Simulation summary

PBEsol predicts that FeCoPt2 (R3m) has a formation enthalpy of -0.01 eV/atom. LDA predicts that AsGa₃P₂ (P3m1) has a formation enthalpy of -0.37 eV/atom. PBEsol predicts that ZrMoO5 (Pmn21) has a formation enthalpy of -2.56 eV/atom. SevenNet-l3i5 (machine-learned potential) predicts that Ga₂Ru (P4/mmm) has a formation enthalpy of -0.43 eV/atom. In the lab, Ga2Ru (Fddd) shows a formation enthalpy of -123 kJ/mol (powder, high-temperature direct synthesis calorimetry). r2SCAN predicts that CuNi₃ (Pmmm) (remark: doubtful: it includes the strain energy of another functional's geometry) has a formation enthalpy of 0.05 eV/atom. PBEsol gives Co₂NiSi₆ (P-3m1) a formation enthalpy of -0.56 eV/atom. LDA predicts that NiCu7 (Cmmm) (remark: doubtful: it includes the strain energy of another functional's geometry) has a formation enthalpy of 0.05 eV/atom. r2SCAN gives SiTi₂ (R-3m) (remark: doubtful: it includes the strain energy of another functional's geometry) a formation enthalpy of -0.18 eV/atom. PBE+D3 gives Mg₃O₅Zn₂ (Immm) (remark: doubtful: it includes the strain energy of another functional's geometry) a formation enthalpy of -2.20 eV/atom. PBE+SOC predicts that cubic indium mononitride has a formation enthalpy of -0.02 eV/atom. As measured, InN (P63mc) has a formation enthalpy of -4.8 kcal/mol (298 K). MS2 predicts that Al₃As₂BP₂ (Pmm2) (remark: doubtful: it includes the strain energy of another functional's geometry) has a formation enthalpy of -0.40 eV/atom. PET-OMAD-S (machine-learned potential) gives Sb₈Se₃Te (P3m1) (remark: doubtful: it includes the strain energy of another functional's geometry) a formation enthalpy of -0.10 eV/atom. MACE-MPA-0 (machine-learned potential) predicts that In₃Li₅O₄ (Cm) has a formation enthalpy of -1.37 eV/atom. PBE+U gives NiO₇Sr₃V (I4mm) a formation enthalpy of -2.56 eV/atom. rev-vdW-DF2 predicts that NbSe₂Te₂W (P3m1) has a formation enthalpy of -0.45 eV/atom. PBE predicts that BiGe₂S₈Sb₃ (C222) has a formation enthalpy of -0.17 eV/atom. PET-OMat-S (machine-learned potential) gives AuCoCuIn (F-43m) a formation enthalpy of 0.08 eV/atom. PET-OMat-S+D3(BJ) (machine-learned potential) gives InSb₃Se₂Te₄ (Pm) a formation enthalpy of -0.22 eV/atom. PBEsol gives C₂HfSi (P3m1) a formation enthalpy of -0.10 eV/atom. SevenNet-0 (machine-learned potential) predicts that CoNi₂Sn₆ (P-3m1) has a formation enthalpy of -0.16 eV/atom. PBEsol gives bismuth antimonide (BiSb) (P6₃/mmc) a formation enthalpy of 0.08 eV/atom. PBE predicts that Pb₂S₃Zn (P3m1) has a formation enthalpy of -0.47 eV/atom. r2SCAN gives MoSSe (P-6m2) (remark: doubtful: it includes the strain energy of another functional's geometry) a formation enthalpy of -0.84 eV/atom. PBE gives Hf₃N₂Zr (Amm2) a formation enthalpy of -1.26 eV/atom. PBEsol predicts that ZnCNi3 (Pm-3m) has a formation enthalpy of -0.10 eV/atom. RPBE predicts that copper metastannate (CuSnO₃) (R32) (remark: doubtful: it includes the strain energy of another functional's geometry) has a formation enthalpy of -0.82 eV/atom. PBE gives C₅Si₅SnTa (P3) a formation enthalpy of 0.36 eV/atom. LDA gives HfSiN2O (Cc) (remark: doubtful: it includes the strain energy of another functional's geometry) a formation enthalpy of -2.26 eV/atom. revPBE predicts that vanadyl molybdate (VMoO₅) (I4mm) (remark: doubtful: it includes the strain energy of another functional's geometry) has a formation enthalpy of -1.92 eV/atom. MACE-MPA-0 (machine-learned potential) predicts that FeTe₂Zn (P-4m2) has a formation enthalpy of -0.10 eV/atom. PBE gives Br₄CoCr (Cmmm) (remark: doubtful: it includes the strain energy of another functional's geometry) a formation enthalpy of -0.52 eV/atom. r2SCAN gives Cr2GaAs (P21) (remark: doubtful: it includes the strain energy of another functional's geometry) a formation enthalpy of 0.07 eV/atom.